{"formula": "zirconium platinum indium antimonide (Zr3Pt3In2Sb)", "sg": "Imm2, orthorhombic", "xc": "r2SCAN meta-GGA", "volume [Å³ per atom]": 22}
{"formula": "calcium rhodium germanide (CaRhGe3)", "sg": "Pm-3n, cubic", "case": "(100)-oriented surface", "xc": "DFT (PBEsol)", "surface energy [J/m²]": 1.0}
{"formula": "lanthanum copper nickel oxide (La16CuNi7O32)", "sg": "P-1, triclinic", "case": "element: O, face: (-1 1 1)", "xc": "r²SCAN+U", "energy of a vacancy of O in a face [eV]": 3.32}
{"formula": "rock-salt MnO", "sg": "Fm-3m", "xc": "r²SCAN+rVV10", "density [g/cm³]": 5.53, "cohesive energy [eV/atom]": 5.07, "lab value": "density 5.37 g/cm³ (cubic, 298 K), cohesive energy 915.1 kJ/mol (298.15 K, atomisation enthalpy at 298 K)"}
{"formula": "palladium sulfide (Pd2S3)", "sg": "Pmmn, orthorhombic", "xc": "HSE06 hybrid DFT", "calculated least direct gap [eV]": 1.22}
{"formula": "BaBrO3V", "sg": "Pnma, orthorhombic", "xc": "G0W0 from r²SCAN (with r²SCAN's spin-orbit coupling added)", "calculated least direct gap by G0W0 with spin-orbit coupling [eV]": 4.85, "calculated excess of the least direct gap over the band gap by G0W0 with spin-orbit coupling [eV]": 0.00}
{"formula": "magnesium cyanamide", "sg": "R-3m, rhombohedral", "xc": "r2SCAN meta-GGA", "electron effective mass [electron masses]": 0.95}
{"formula": "actinium germanide (AcGe3)", "sg": "R-3m, rhombohedral", "case": "(02-21)-oriented surface", "xc": "r2SCAN meta-GGA", "remark": "perhaps lowered by a distortion", "surface energy [J/m²]": 0.6}
{"formula": "lanthanum lutetium protactinium oxide (LaLu3Pa4O16)", "sg": "P-4m2, tetragonal", "xc": "HSE06 hybrid DFT", "density [g/cm³]": 9.96, "energy above competing phases [meV/atom]": 23}
{"formula": "potassium tungsten oxide (K6W2O9)", "sg": "Fm-3m, cubic", "xc": "HSE06 hybrid DFT", "calculated band gap [eV]": 1.9}
{"formula": "HgMg4O48P16V3", "sg": "P-1, triclinic", "xc": "r²SCAN+U", "density [g/cm³]": 3.21}
{"formula": "sodium germanate", "sg": "Cmc21, orthorhombic", "xc": "HSE06 hybrid DFT", "calculated least direct gap [eV]": 5.19, "calculated band gap with spin-orbit coupling [eV]": 4.97}
{"formula": "Cs2PdS8Se4Si5", "sg": "I4/mcm, tetragonal", "case": "S-site P", "xc": "the study of a defect (r²SCAN, along one configuration coordinate)", "defect's Huang-Rhys factor": 7.4}
{"formula": "iron aluminum boride (Fe2AlB2)", "sg": "Pbam, orthorhombic", "xc": "r2SCAN meta-GGA", "formation energy [eV per atom]": -0.3}
{"formula": "Sr-Ni-Cu compound Sr3NiCu2", "sg": "Cmcm, orthorhombic", "case": "(041)-oriented surface, without spin polarization", "xc": "r2SCAN meta-GGA", "surface energy [J/m²]": 0.5}
{"formula": "C2GaSiV4", "sg": "P-6m2, hexagonal", "xc": "r2SCAN meta-GGA", "density [g/cm³]": 5.89, "energy above competing phases [meV/atom]": 22, "cohesive energy [eV/atom]": 5.76, "states at Fermi level [per eV per atom]": 0.41}
{"formula": "cesium thallium bismuth telluride (Cs2TlBiTe3)", "sg": "P213, cubic", "xc": "r²SCAN+rVV10", "formation energy [eV per atom]": -0.8}
{"formula": "manganese silicide (Mn7Si12)", "sg": "I4122, tetragonal", "xc": "r2SCAN meta-GGA", "remark": "the magnetic order is undecided", "largest atomic moment [μB]": 1.45, "magnetisation [T]": 0.00, "lead of parallel spins over the best other order [meV per magnetic atom]": -1}
{"formula": "thallium niobium oxide (TlNb13O33)", "sg": "Pmmm, orthorhombic", "xc": "r2SCAN meta-GGA", "volume [Å³ per atom]": 15}
{"formula": "rubidium molybdenum oxide (RbMo2O4)", "sg": "P-1, triclinic", "xc": "r2SCAN meta-GGA", "calculated band gap [eV]": 0.3}
{"formula": "B8Ca23HgO24Sb8", "sg": "P3m1, trigonal", "xc": "r²SCANh", "calculated band gap with spin-orbit coupling [eV]": 1.14, "density [g/cm³]": 3.64, "energy above competing phases [meV/atom]": 15}
{"formula": "MgRb2S2Se2Sn", "sg": "P-421m, tetragonal", "xc": "r²SCAN+rVV10, with faces that a learned potential relaxed and DFT didn't", "formation energy of a 5 nm particle, from slabs that a learned potential relaxed and DFT didn't [eV per atom]": -1.126}
{"formula": "Mg5Sc10Se3Te21Zr2", "sg": "P3m1, trigonal", "xc": "r²SCAN+rVV10", "volume [Å³ per atom]": 31}
{"formula": "Mo2In2C", "sg": "P63/mmc", "xc": "r2SCAN meta-GGA", "bulk modulus [GPa]": 145}
{"formula": "cesium hafnium tantalum boride (CsHf3Ta2B12)", "sg": "Pbcm, orthorhombic", "xc": "r2SCAN meta-GGA", "volume [Å³ per atom]": 13}
{"formula": "V3Mo2Re4N8", "sg": "Pmn21", "xc": "r2SCAN meta-GGA", "calculated band gap [eV]": 0.0}
{"formula": "gallium zirconium selenide (GaZrSe)", "sg": "P4/nmm, tetragonal", "xc": "r2SCAN meta-GGA", "shear modulus [GPa]": 47, "Young's modulus [GPa]": 123}
{"formula": "Pt-Zn-Al compound Pt2Zn5Al", "sg": "P4/mmm, tetragonal", "xc": "r2SCAN meta-GGA", "magnetic moment [μB per atom]": 0.0}
{"formula": "Ca3N26", "sg": "P-1", "xc": "r2SCAN meta-GGA", "calculated band gap [eV]": 0.0}
{"formula": "ZrOsB", "sg": "P-62m", "case": "(10-10) surface", "xc": "r2SCAN meta-GGA", "surface energy [J/m²]": 3.4}
{"formula": "corundum-type Mg4O9Ta2", "xc": "r2SCAN meta-GGA", "volume [Å³ per atom]": 11, "lab value": "volume 10.82 Å³/atom (diffraction)"}
{"formula": "Sr-Ca-Ni compound SrCaNi4", "sg": "F-43m, cubic", "xc": "r2SCAN meta-GGA", "density [g/cm³]": 6.35, "energy above competing phases [meV/atom]": 90, "cohesive energy [eV/atom]": 3.75, "states at Fermi level [per eV per atom]": 0.80}